DFT results

Crystal & Symmetry & System & Method & Remark & Result & experimental value \\
\hline
YSc6GaN8 & Pmm2 & neutral N interstitial, 32-atom cell, from the pure elements & PET-OMat-S (machine-learned potential) & - & ΔE$_{f}$ 1.67 eV & - \\
copper aluminum ditelluride & Pm, No. 6 & 2D sheet, 3 layers thick & DFT (LDA) & - & calculated VBM–CBM gap 0.81 eV & bulk CuAlTe2 (I-42d): band gap 2.06 eV \\
YPtZnAl$_{2}$ (100) & I4mm, No. 107 & t$_{film}$ = 6.1 Å & DFT (r2SCAN) & - & work function Φ 4.07 eV & - \\
TaRu$_{3}$Al$_{2}$ & P4/mmm, No. 123 & - & PET-MAD-S 1.6 (machine-learned potential) & without LO-TO splitting & highest Γ-point phonon frequency 402 1/cm & - \\